Simulation summary

Task: estimate the PBEsol result for rhombohedral In2Ga2AsSb3 (R3m) (on the lattice of In2Ga2PSb3).
Answer: average nearest-neighbor distance 2.613 Å and mean As-site bond distance (CN = 4) 2.593 Å

Q: What does rVV10 give for trigonal Ga2CCl2 (P-3m1)?
A: The formation energy per atom is -0.24 eV/atom.

Task: estimate the MACE-MPA-0 (machine-learned potential) result for tetragonal HfSi4C3Ge2 (I-4m2).
Answer: isotropic shear modulus μ (Hill approximation) 29.98 GPa, E_Hill 82.41 GPa, elastic constant C11 162.2 GPa, elastic constant C12 60.75 GPa, elastic constant C13 93.32 GPa and elastic constant C33 177.2 GPa

Q: What does PBEsol give for CrB-type calcium monosilicide?
A: The average volume per atom is 23.1 Å³/atom.
In the lab, it shows a volume of 24.22 Å³/atom (diffraction).

Q: What does r2SCAN give for Th3Tl5 (Cmcm) (+1% biaxial strain in the (001) plane, other dimensions held)?
A: The density of states within about 0.4 eV of the Fermi energy is 0.565 states/eV per atom, the strain energy E_s is 2.951 meV per atom and the ⟨σ_∥⟩ (tension positive) is 1.628 GPa.

Q: What does r2SCAN give for BaPbTi2O6 (P4/mmm)?
A: The average volume per atom is 12.5 Å³/atom.

Q: What does SevenNet-l3i5 (machine-learned potential) give for monoclinic GeSi2 (C2/m) (+3% uniaxial strain along [100])?
A: The strain energy E_s is 6.298 meV per atom and the σ_uniaxial (tensile > 0) is 3.146 GPa.

Task: estimate the PBE+D3(BJ) result for Cd2Zn2S3Se (P3m1) (remark: doubtful: it includes the strain energy of another functional's geometry).
Answer: formation energy per atom -0.68 eV/atom

Task: estimate the LDA result for lautite (CuAsS) (-1% biaxial strain in the (010) plane).
Answer: average volume per atom 18.3 Å³/atom
Experiment gives unstrained CuAsS (Pnma) a volume of 19.37 Å³/atom (diffraction).

Q: What does PET-OMat-S (machine-learned potential) give for orthorhombic Cu3PAs (Pmm2)?
A: The lowest Γ-point phonon frequency excluding acoustic modes (imaginary reported as negative) is 75.56 cm⁻¹.

Task: estimate the MACE-MPA-0 (machine-learned potential) result for wurtzite CdTe (P63mc) (started as wurtzite).
Answer: formation energy per atom -0.49 eV/atom
In the lab, CdTe (zincblende, F-43m) shows a formation enthalpy of -100 kJ/mol.

Q: What does r2SCAN give for monoclinic HfPt3Si4 (hafnium platinum silicide) (Pm) (+0.8% uniaxial strain along [100])?
A: The density of states within about 0.2 eV of the Fermi energy is 0.444 states/eV per atom, the strain energy E_s is 0.479 meV per atom and the σ_uniaxial (tensile > 0) is 1.139 GPa.